Computed values

According to DFT (r2SCAN), NaNb6Te8 [P-3] has a bulk modulus K of 67 GPa.
According to DFT (r2SCAN), cubic OSc6Sn2 [Fm-3m, #225] has a bulk modulus K of 85 GPa.
At the DFT (r2SCAN) level, Co3InSn2 [P6/mmm] shows a bulk modulus K of 110 GPa.
Experiment gives Cu3Sn (Pmmn) a bulk modulus of 113.8 GPa (ultrasonic pulse-echo). According to DFT (r2SCAN), Cu3Sn [P63/mmc] has a bulk modulus K of 124 GPa.
At the DFT (r2SCAN) level, cubic Cd4OS3 [P-43m, #215] shows a bulk modulus K of 69 GPa.
According to DFT (r2SCAN), cubic MgNi2Sn [Fm-3m, #225] has a bulk modulus K of 129 GPa.
According to r²SCAN+rVV10, Cd4TeSe3 [Pmm2] has a bulk modulus K of 51 GPa.
According to DFT (r2SCAN), orthorhombic FeGe2Mn3 [Ibam, #72] has a bulk modulus K of 94 GPa.
At the DFT (r2SCAN) level, tetragonal CrGe2 [I4/mmm, #139] shows a bulk modulus K of 61 GPa.
According to DFT (r2SCAN), C54 Ge2Ti [Fddd, #70] has a bulk modulus K of 122 GPa.
At the DFT (r2SCAN) level, orthorhombic CoMn6Ru [Cmmm, #65] shows a bulk modulus K of 118 GPa.
As measured, CTh (Fm-3m) has a bulk modulus of 109 GPa. According to DFT (r2SCAN), rock-salt CTh [Fm-3m, #225] has a bulk modulus K of 139 GPa.
According to DFT (r2SCAN), cubic N4SiTa3 [Pm-3m, #221] has a bulk modulus K of 295 GPa.
According to DFT (r2SCAN), Hf3TiO8 [P-1] has a bulk modulus K of 191 GPa.
At the DFT (r2SCAN) level, rhombohedral Ga2Mg3Se6 [R3, #146] shows a bulk modulus K of 36 GPa.
According to DFT (r2SCAN), V2GaC [P63/mmc] has a bulk modulus K of 189 GPa.
At the DFT (r2SCAN) level, TiCo4Ga3 [I4/mmm] shows a bulk modulus K of 178 GPa.
At the r²SCAN+rVV10 level, monoclinic Al2As4Ca3 [C2/c, #15] shows a bulk modulus K of 56 GPa.
At the DFT (r2SCAN) level, Ba2TaO4 [I4/mmm] shows a bulk modulus K of 124 GPa.
According to DFT (r2SCAN), AgCuGa2Se4 [I-4] has a bulk modulus K of 64 GPa.
According to DFT (r2SCAN), hexagonal PSbTi2 [P63/mmc, #194] has a bulk modulus K of 121 GPa.
At the DFT (r2SCAN) level, tetragonal AlW [P4/nmm, #129] shows a bulk modulus K of 200 GPa.
According to DFT (r2SCAN), orthorhombic Mg2N3V [Cmc21, #36] has a bulk modulus K of 136 GPa.
At the DFT (r2SCAN) level, MgNiSi2 [P21/m] shows a bulk modulus K of 114 GPa.